Calculated properties

formula	symmetry	case	functional	remark	result	lab value
Ti2Mo5	R-3m	(0001) surface, 6.4 Å film	rMS-RPBEl	-	electronic DOS in a window of about ±0.2 eV centered on the Fermi energy 1.601 states/eV per atom	-
CdGeN2	I-42d	(110)-oriented surface, 5.2 Å thick film	vdW-DF-C09	-	VBM depth below vacuum 5.36 eV	-
SbTe5	P2/m	neutral Te_Sb, antimony-rich, 48 atoms/cell	PBEsol	-	formation energy 0.27 eV	-
BaSO4	Pnma	(100) surface, 4.4 Å film	vdW-DF3-opt1	-	EA 1.78 eV	-
In4AlAs5	Cm	-	r2SCAN	-	cell volume per atom 27.2 Å³/atom	-
Mg2Cd2S3Se	Cm	(010)-oriented surface, 4.1 Å thick film	r2SCAN	-	surface energy 0.44 J/m2	-
LiAg2SbS4	I-4	neutral S vacancy, 32-atom cell	r2SCAN	-	mean radial displacement of the defect's first coordination shell (positive outward) 0.321 angstrom; max. displacement of host atoms 0.776 angstrom	-
CsLaIn2Br6	R3	neutral Vac_Br (2-fold site), periodic cell with 30 atoms	PBEsol	-	calculated widest gap in the density of states around EF 1.744 eV; calculated energy gap between occupied and unoccupied states 0.372 eV	-
MgCd2S3	P-3m1	-	PET-MAD-S 1.6+D3(BJ) (machine-learned potential)	-	formation energy from the elements -1.13 eV/atom	-
Sr3Cd2P4	C2/m	(010)-oriented surface, 8.6 Å thick film	r²SCAN+D3(BJ)-ATM	-	calculated energy band gap 0.47 eV	-
CaPd4In2	-	(100) film, about 8 Å thick (on the ordered crystal's own axes), with Pb for the outermost In	HSE06	doubtful	electronic DOS in a window of about ±0.2 eV centered on the Fermi energy 0.426 states/eV per atom	-
Sr2YSbO6	P21/c	(010)-oriented surface, 11.7 Å thick film	rev-vdW-DF2	doubtful: it includes the strain energy of another functional's geometry	surface energy 1.43 J/m2	-
HfZr3Al2C2	P3m1	N_C (next to 6 Zr), 1 of 8 replaced	r²SCAN+SOC	-	substitution energy E_sub -1.96 eV	-
delafossite AgInO2	-	Re_Ag, 1 of 7 replaced	HISS	-	calculated widest gap in the density of states around EF 0.664 eV; calculated energy gap between occupied and unoccupied states 0.664 eV; net μ_spin per cell 4 μB	AgInO2 (R-3m): optical gap 2.1 eV (from a Tauc plot, at an unstated temperature, by diffuse reflectance, on a powder)
Ti2TaZn6	P6/mmm	neutral Vac_Ti, 27-atom host supercell, chemical potentials taken from the elemental phases	PBEsol	-	formation energy 2.14 eV	-
Ca3Ag2Ge4	C2/m	(010)-oriented surface, 4.4 Å thick film	r2SCAN	-	surface energy 0.89 J/m2	-